First-principles data

Ti3CN2 (space group P21/m), (100) surface, 15.7 Å film by DFT-PBE → surface energy 2.92 J/m²
Ta$_2$FeO$_6$ (space group P4$_2$/mnm) by DFT-PBEsol → average volume per atom 11.4 Å3/atom [lab value: volume 11.58 Å³/atom (diffraction)]